According to DFT (r2SCAN), Zr4In2N (#141) has a theoretical band gap of 0.0 eV.
As measured, bulk AgF (Fm-3m) has a band gap of 2.8 eV (4.8 K). At the DFT-PBEsol level, the (001) surface of rock-salt AgF (Fm-3m) (12.2 Å film) shows a theoretical band gap of 0.0 eV.
According to MACE-MPA-0+D3(BJ) (machine-learned potential), PbZnTe2 (#160) has an energy of formation of -0.2 eV per atom.
According to DFT (r2SCAN), O on the F site (OF) (site 1 of 3) in CaCuF5 (#15) (5% O doping) (remark: not the ground state) has a net spin moment of the cell of 9 μB and a largest spin moment on one atom of 1.261 μB.
According to DFT-PBEsol, CdHg2Mg2S4Se (#44) has a density of states within about 0.4 eV of the Fermi level of 0.219 states/eV per atom.
At the DFT-PBEsol level, the MgCo3Al2(110) surface (#123) (d_slab = 4.0 Å) shows a net moment of 0.6 μB per atom.
At the BLYP level, the (001) surface of Mg2Ni4C (I41/amd) (11.2 Å film) (remark: doubtful: it includes the strain energy of another functional's geometry) shows a surface energy of 1.1 J/m².
According to mBEEF, the CoNi4(001) surface (#87) (d_slab = 6.9 Å) (remark: doubtful: it includes the strain energy of another functional's geometry) has a surface energy of 2.1 J/m².
At the r2SCAN+rVV10 level, In3S4 (#141) shows a density of states within about 0.4 eV of the Fermi level of 0.319 states/eV per atom.
At the BLYP level, Hf2ZrCu5 (#139) shows a density of states within about 0.4 eV of the Fermi level of 0.602 states/eV per atom.
According to N12, a neutral Y vacancy (next to 3 Mg, 12 Rh and 1 Y) in MgY3Rh8 (Cm) (36-atom cell, from the pure elements) (remark: doubtful: it includes the strain energy of another functional's geometry) has a defect formation energy of 5.0 eV.
According to r2SCAN+SOC, the GaB2P3(100) surface (#44) (d_slab = 5.1 Å) has an electron affinity of 5.7 eV.